{"formula": "monoclinic Hf3Nb4C3N4", "sg": "Cm, no. 8", "xc": "SevenNet-l3i5 (machine-learned potential)", "formation energy [eV per atom]": -1.10}
{"formula": "HfWN2", "sg": "P3m1", "xc": "GGA-PBE", "remark": "doubtful", "formation energy [eV per atom]": -0.63}
{"formula": "tetragonal LaYB4C4", "sg": "P4/m, no. 83", "xc": "MS2", "remark": "doubtful: it includes the strain energy of another functional's geometry", "formation energy [eV per atom]": -0.48}
{"formula": "monoclinic Zr2Sn2SSe7", "sg": "Cm, no. 8", "xc": "LDA", "remark": "doubtful: it includes the strain energy of another functional's geometry", "formation energy [eV per atom]": -0.87}
{"formula": "rhombohedral tin cadmium sulfide SnCdS2", "sg": "R-3m, no. 166", "xc": "LDA", "formation energy [eV per atom]": -0.61}
{"formula": "orthorhombic tantalum tungsten carbide Ta2WC3", "sg": "Immm, no. 71", "xc": "MACE-MPA-0 (machine-learned potential)", "formation energy [eV per atom]": -0.37}
{"formula": "Mo2MnFe", "sg": "P4/mmm", "xc": "GGA-PBEsol", "formation energy [eV per atom]": 0.15}
{"formula": "CsKSn2Br6", "sg": "P4/mmm", "xc": "GGA-PBEsol", "formation energy [eV per atom]": -1.29}
{"formula": "orthorhombic strontium scandium copper sulfide SrScCuS3", "sg": "Cmcm, no. 63", "xc": "GGA-PBE", "formation energy [eV per atom]": -1.61}
{"formula": "ScPb2BiO6", "sg": "P4/mmm", "xc": "RPBE", "formation energy [eV per atom]": -1.38}
{"formula": "monoclinic tantalum niobium phosphide TaNbP2", "sg": "Pm, no. 6", "xc": "r2SCAN+rVV10", "remark": "doubtful: it includes the strain energy of another functional's geometry", "formation energy [eV per atom]": -0.50}
{"formula": "MgMn2O4", "sg": "Fd-3m", "xc": "LDA", "formation energy [eV per atom]": -2.22}
{"formula": "trigonal Ge2BiAsTe5", "sg": "P3m1, no. 156", "case": "P3m1 atomic arrangement with 30% mixed pairs", "xc": "GGA-PBE", "remark": "doubtful: it includes the strain energy of another functional's geometry", "formation energy [eV per atom]": -0.09}
{"formula": "orthorhombic platinum germanide PtGe4", "sg": "Ccce, no. 68", "xc": "rev-vdW-DF2", "formation energy [eV per atom]": -0.13}
{"formula": "trigonal ScGe2InTe5", "sg": "P3m1, no. 156", "xc": "GGA-PBE", "remark": "doubtful: it includes the strain energy of another functional's geometry", "formation energy [eV per atom]": -0.42}
{"formula": "orthorhombic InGaPAs", "sg": "Pmm2, no. 25", "xc": "GGA-PBEsol", "formation energy [eV per atom]": -0.25}
{"formula": "Hg5STe4", "sg": "R3m", "xc": "PET-MAD-S 1.6 (machine-learned potential)", "formation energy [eV per atom]": -0.19}
{"formula": "monoclinic Eu3Cu4Ga7 intermetallic", "sg": "C2/m, no. 12", "xc": "PBE+U", "formation energy [eV per atom]": -0.32}
{"formula": "TaMoCo4", "sg": "F-43m", "xc": "GGA-PBEsol", "formation energy [eV per atom]": -0.13}
{"formula": "hexagonal nickel silicide Ni3Si2", "sg": "P-6m2, no. 187", "xc": "AM05", "formation energy [eV per atom]": -0.54, "lab value": "Ni3Si2 (Cmc21): formation enthalpy -0.4815 eV/atom (298 K)"}
{"formula": "FeCoNi", "sg": "P3m1", "xc": "PET-OMat-S (machine-learned potential)", "formation energy [eV per atom]": 0.02}
{"formula": "orthorhombic Ga3N2As", "sg": "Imm2, no. 44", "xc": "GGA-PBE", "remark": "doubtful: it includes the strain energy of another functional's geometry", "formation energy [eV per atom]": -0.15}
{"formula": "Fe2Co2Pt", "sg": "I4mm", "xc": "rSCAN", "remark": "doubtful: it includes the strain energy of another functional's geometry", "formation energy [eV per atom]": -0.14}
{"formula": "trigonal hafnium molybdenum selenide HfMoSe4", "sg": "P-3m1, no. 164", "xc": "PBE+D3(BJ)", "formation energy [eV per atom]": -0.85}
{"formula": "trigonal lanthanum yttrium oxide LaYO3", "sg": "P3m1, no. 156", "xc": "GGA-PBE", "formation energy [eV per atom]": -3.47}
{"formula": "hexagonal indium gallium sulfide InGaS2", "sg": "P-6m2, no. 187", "xc": "LDA", "remark": "doubtful: it includes the strain energy of another functional's geometry", "formation energy [eV per atom]": -0.67}
{"formula": "rhombohedral gallium antimonide GaSb", "sg": "R-3m, no. 166", "xc": "GGA-PBE", "remark": "doubtful: it includes the strain energy of another functional's geometry", "formation energy [eV per atom]": 0.17, "lab value": "GaSb (F-43m): formation enthalpy -42 kJ/mol (298 K, thermochemical tables)"}
{"formula": "monoclinic indium gallium nitride In3GaN4", "sg": "Pm, no. 6", "xc": "revPBE", "remark": "doubtful: it includes the strain energy of another functional's geometry", "formation energy [eV per atom]": 0.15}
{"formula": "rhombohedral hafnium ruthenium nickel silicide Hf2RuNiSi2", "sg": "R-3m, no. 166", "xc": "GGA-PBE", "remark": "doubtful: it includes the strain energy of another functional's geometry", "formation energy [eV per atom]": -0.31}
{"formula": "cubic LiCNi3", "sg": "Pm-3m, no. 221", "xc": "GGA-PBEsol", "remark": "doubtful: it includes the strain energy of another functional's geometry", "formation energy [eV per atom]": -0.06}
{"formula": "cubic HfO2", "sg": "Fm-3m, no. 225", "xc": "r²SCAN", "formation energy [eV per atom]": -3.85, "lab value": "HfO2 (phase not stated): formation enthalpy -1118 kJ/mol (298 K)"}
{"formula": "InLiO", "sg": "P4/mmm", "xc": "GGA-PBEsol", "formation energy [eV per atom]": -1.18}